## Mn2BiSbSe4I2 (Cm)
SCAN results
hole eff. mass (directional harmonic avg.): 0.713 m₀
largest local spin magnetic moment μ_spin: 4.405 μ_B

## W2MoReS8 (Pmm2)
PBE+D3(BJ) results
electronic DOS in a window of about ±0.4 eV centered on the Fermi energy: 0.232 states/eV per atom

## MgCd4Te5 (Imm2)
MACE-MPA-0 (machine-learned potential) results
ΔH_f: -0.57 eV/atom

## Cd3MgZn2O6 (P31m)
HSE06@PBE results
computed smallest valence-to-conduction band gap at the same k-point: 1.762 eV

## ordered AlP0.5As0.5 (Pm)
DFT-PBE results
bulk modulus: 75 GPa

## In3Cu5O4 (P2), (100) surface plane, 4.5 Å thick film
DFT-PBEsol results
remark: doubtful: it includes the strain energy of another functional's geometry
surface energy σ: 0.69 J m-2

## 24R-SiC, B substitutional on C (B_C) (site 5 of 8), x_B = 4.17%
DFT-PBEsol results
lattice parameter along the a axis: 3.085 angstrom
c lattice constant: 60.76 angstrom
average distance from the dopant site to its 4 nearest neighbors: 1.946 angstrom
change in average atomic volume: 0.924 %

## Ge3N4 (I-43d)
HSE06@PBE results
computed maximum gap around the Fermi energy: 3.334 eV
computed energy gap between occupied and unoccupied states: 3.334 eV

## PdSeS (Pca21), (010) surface plane, 11.4 Å thick film
DFT-r2SCAN results
remark: doubtful: it includes the strain energy of another functional's geometry
surface energy σ: 0.61 J m-2

## ordered Sn0.125Si0.375Ge0.5 (R3m), neutral Ge monovacancy (V_Ge) (site 3 of 4), 32-atom cell, chemical potentials of the pure elements
PET-OMat-S (machine-learned potential) results
energy of formation: 1.27 eV

## ZrN (P63/mmc), neutral B interstitial (B_i), 36-atom host supercell, Zr-rich regime
DFT-PBE results
energy of formation: 3.87 eV

## ordered W0.5Mo0.5Te2 (P-6m2), Nb substitutional on Mo (Nb_Mo), substituted fraction x = 1/4
PBE+D3(BJ) results
computed maximum gap around the Fermi energy: 0.433 eV
computed energy gap between occupied and unoccupied states: 0.000 eV

## MoSe2, sheet
DFT-PBE results
E_vac − E_VBM: 5.32 eV

## ordered Ga0.5Al1.5O3 (R-3), (11-20) surface plane, 7.3 Å thick film
PBE0@PBE results
computed energy gap: 5.57 eV
lab value: Ga0.5Al1.5O3 (alloy, R-3c): band gap = 7.88 eV (film, XPS energy-loss onset)

## RuNi (R-3m), (10-10) surface, 6.0 Å film
DFT-PBEsol results
electronic DOS in a window of about ±0.2 eV centered on the Fermi energy: 1.715 states/eV per atom

## TaIrSi (Pnma)
DFT-PBE results
lattice parameter along the a axis: 6.426 angstrom
b: 3.811 angstrom
c lattice constant: 7.327 angstrom
density: 14.85 g cm⁻³
mean NN distance: 2.498 angstrom
minimum atomic pair distance r_min: 2.410 angstrom
lab value: a = 6.381, b = 3.787, c = 7.268 Å (diffraction, on the paper's own axes)